Zn2MnSiO4(OH)2 (P21/c): theory against experiment

### Volume
| source | value | notes |
|---|---|---|
| measured | 10.60 Å³/atom | diffraction |
| r2SCAN+U | 10.56 Å³/atom | calculated |

### Density
| source | value | notes |
|---|---|---|
| measured | 3.9 g/cm³ | hodgkinsonite |
| r2SCAN+U | 4.09 g/cm³ | calculated |